First-principles data

Task: estimate the PBE+D3 result for Gd$_{2}$CuO$_{4}$ in I4/mmm.
Answer: formation energy -2.7 eV/atom

Task: estimate the DFT-PBEsol result for half-Heusler TiPtSn in F$\bar{4}$3m.
Answer: formation energy -0.8 eV/atom

Task: estimate the vdW-DF3-opt2 result for barite-type BaCrO$_{4}$.
Answer: formation energy -2.6 eV/atom
In experiments on it, the formation enthalpy is -1428 kJ/mol (298 K).

Q: What does DFT (LDA) give for alpha-Li2IrO3 in C2/m?
A: The formation energy is -1.7 eV/atom.

Q: What does DFT (LDA) give for Ti$_{3}$AlC$_{2}$ in P6$_{3}$/mmc?
A: The formation energy is -0.8 eV/atom.

Task: estimate the optB88-vdW result for GdRh$_{2}$Si$_{2}$ in I4/mmm.
Answer: formation energy -1.1 eV/atom

Q: What does DFT-PBE give for BeAlSiO$_{4}$(OH) in P2$_{1}$/c?
A: The formation energy is -2.5 eV/atom.
In experiments on it, the formation enthalpy is -2533 kJ/mol (euclase, 298 K).

Task: estimate the PET-OMat (a learned potential that was trained on PBE), at its own relaxed structure and not DFT's result for rock-salt ThN in Fm-3m.
Answer: formation energy -1.6 eV/atom
Measurements on it find a formation enthalpy of -379 kJ/mol (298.15 K, derived from the decomposition pressure of Th3N4).